Calculated properties

compound	symmetry	system	method	V/N [Å³ per atom]	experimental value
PdNa2Cl6	R-3	-	r²SCAN+rVV10	22.8	-
SnBa2Cs2Te	Pmc21	no spin	r²SCAN	50.1	-
NaGaSe2O6	Pnma	-	r²SCAN	13.0	volume 12.87 Å³/atom (173 K, diffraction)
Mo3Mg2O8	P63mc	-	r²SCAN	10.9	volume 10.93 Å³/atom (293 K, diffraction)